First-principles data

GGA-PBEsol run on Mn₂CoNiSb₂ (R3m, #160), under 3 GPa finished: relative volume variation = -2.082 %
GGA-PBE run on HfZrSi₄ (Pmma, #51), +1% (010) biaxial strain finished: length of lattice vector a = 3.708 Å, b lattice parameter = 3.667 Å, cell length c = 14.84 Å, D_calc = 6.289 g/cm^3, average distance from each atom to its closest neighbor = 2.586 Å, minimum first-shell distance around Si = 2.418 Å
PET-OMat-S (machine-learned potential) run on PbSi2N4 (I-42d) finished: modulus of rigidity (Hill average) = 80.45 GPa, isotropic Young's modulus in the Voigt–Reuss–Hill (VRH) scheme = 209.0 GPa, C11 = 277.5 GPa, C12 = 120.9 GPa, C13 = 147.9 GPa, C33 = 191.3 GPa
SCAN run on MgZnHgTe₃ (Imm2, #44), +2% (001) biaxial strain, out-of-plane dimension fixed finished: CBM effective mass = 0.07 m₀
GGA-PBE run on ZrWGe₂ (P6̄m2, #187) finished: in-plane ρλ product = 10.30 10⁻¹⁶ Ω m², ρ0 × λ (∥ c) = 11.81 10⁻¹⁶ Ω m²
PET-OMat-S (machine-learned potential) run on CoPt₃Ni₄Si₈ (Pm, #6) finished: lowest ω_opt(Γ) (< 0 if imaginary) = 77.18 cm-1
GGA-PBE run on Ga3PAs2 (I-4m2), on the lattice of Al3PAs2 finished: calculated min. direct gap = 0.630 eV
CHGNet 0.3.0 (machine-learned potential) run on γ-Ag₅Zn₈ finished: cell volume per atom = 16.2 Å³ per atom [measured: volume = 15.62 Å³/atom (diffraction)]
vdW-DF-cx run on VTaGe₂Si₂ (C2, #5) finished: near-Fermi-level density of states (DOS, window half-width ≈ 0.2 eV) = 0.495 states/eV per atom
BLYP run on WTiSi₄ (C2/m, #12) finished: near-Fermi-level density of states (DOS, window half-width ≈ 0.2 eV) = 0.359 states/eV per atom
GGA-PBEsol run on La₂FeAlO₆ (P4/mmm, #123) finished: near-Fermi-level density of states (DOS, window half-width ≈ 0.2 eV) = 0.264 states/eV per atom, spin polarisation near the Fermi level = -55.77 %
r²SCAN run on Mn₂RuPtSb₂ (Pmn2₁, #31) finished: near-Fermi-level density of states (DOS, window half-width ≈ 0.4 eV) = 0.589 states/eV per atom, spin polarisation near the Fermi level = 3.48 %, maximum atom-resolved spin moment = 3.784 Bohr magnetons